Simulation summary

Calculations on Y6ScTe8 in Fm-3m with r2SCAN+rVV10 yield an incompressibility of 59 GPa.
Calculations on TiNbCP in P-3m1 with r2SCAN meta-GGA yield a R(450 nm) of 49 %, a R(550 nm) of 48 %, a R(633 nm) of 51 % and a R(650 nm) of 52 %.
Calculations on Pd3PtGa in Pnma with r2SCAN meta-GGA yield a free-carrier plasma frequency of 3.35 eV, a root mean square (RMS) electron velocity on the Fermi surface of 2.78 ×10⁵ m/s, an electrical resistivity times electron MFP of 14.3 ×10⁻¹⁶ Ω m², a lowest plasma frequency ω_p of 3.07 eV, a maximum plasma frequency of 3.55 eV and a ρλ along the most favorable axis of 12.3 ×10⁻¹⁶ Ω m².
With r2SCAN shifted to the HSE06 gap, we obtain for Fr3WH7 in Fmm2 a n_a(589 nm) of 1.96, an index of refraction along b at a wavelength of 589 nm of 1.97 and a refractive index along the c axis at 589 nm of 1.94.
Calculations on Y3Ni7Ga2 in R-3m with r2SCAN meta-GGA yield an incompressibility of 134 GPa.
Calculations on Ba5Ru2O10 in P63/mmc with r2SCAN meta-GGA yield an electron effective mass for density of states calculations of 3.8 m0, an effective density of states in the conduction band at 300 K of 1.9e+20 cm⁻³, a spacing of the two lowest conduction bands in the spin channel of the CBM of 0.00 eV, a valence-band hole effective mass of 24 m0, a m_h* (DOS) of 14 m0 and an effective density of states in the valence band at 300 K of 1.2e+21 cm⁻³.
With r2SCAN+rVV10 shifted to the HSE06 gap, we obtain for PbSnTe2 in R-3m a calculated onset–gap separation (E_onset − E_gap) of 0.23 eV, a photon energy at which the direct absorption coefficient reaches 10 μm⁻¹ of 1.19 eV, a direct optical absorption coefficient α at λ = 589 nm of 140 per μm and a photovoltaic efficiency limit of a 0.5 μm film from direct optical transitions of 19.0 %.
Calculations on NiPtCuSn in F-43m with r2SCAN meta-GGA yield a Ni 3d orbital occupancy per atom of 9.0, a centroid of the occupied Ni 3d PDOS (E_F = 0) of -1.56 eV, a Pt 5d orbital occupancy per atom of 9.2, a centroid of the occupied Pt 5d PDOS (E_F = 0) of -3.97 eV, a Cu 3d orbital occupancy per atom of 9.8 and a centroid of the occupied Cu 3d PDOS (E_F = 0) of -2.82 eV.
With r2SCAN+rVV10, we obtain for Au2P2Se6 in C2/m an interband imaginary permittivity ε″ at 3 eV of 5.3 and an interband imaginary permittivity ε″ at 5 eV of 7.4.
With r2SCAN meta-GGA, we obtain for K2BaSn2S4 in C2/m a r2SCAN band gap without spin-orbit coupling of 1.05 eV.
Calculations on Cd3Ga2Te6 in C2 with r2SCAN+rVV10 yield an avg. Bader vol. (Cd) of 24.4 Å3, an avg. Bader vol. (Ga) of 18.2 Å3 and an avg. Bader vol. (Te) of 41.9 Å3.
With HSE06 hybrid DFT, we obtain for gamma-antimony sesquioxide a calculated smallest direct gap of 3.73 eV, a calculated band gap including spin-orbit coupling of 3.51 eV and a calculated smallest same-k valence-to-conduction gap with SOC of 3.69 eV. Measurements on Sb2O3 (Pccn) find an optical gap of 3.32 eV (taking the transition as direct, at an unstated temperature, by diffuse reflectance, on a powder). Measurements on Sb2O3 (phase not stated) find a band gap of 4.2 eV.
Calculations on Ba2AuNpS5 in Cmc21 with r2SCAN+rVV10 yield a Fermi-level density of states of 0.18 per eV per atom.
With r2SCAN meta-GGA, we obtain for NiPd4Cu3 in P4/mmm a shear modulus G of 50.4 GPa, an elastic modulus (E) of 138 GPa, a Poisson's ratio ν of 0.37, a theoretical density of 10.6 g/cm^3, a bulk modulus B of 173 GPa and a universal elastic anisotropy (A_U) of 5.2.
With r2SCAN meta-GGA, we obtain for ScMgSn4 in I4/mcm an energy width ΔE of the hyperbolic window of 0.00 eV and an average interband contribution to Im(ε) in the 800–2500 nm range of 50.
With r2SCAN meta-GGA, we obtain for VMn3Rh4 in Pmmm a product of resistivity and electron mean free path along the least favourable axis of 29.1 ×10⁻¹⁶ Ω m² and a spin polarisation of the current of 27 %.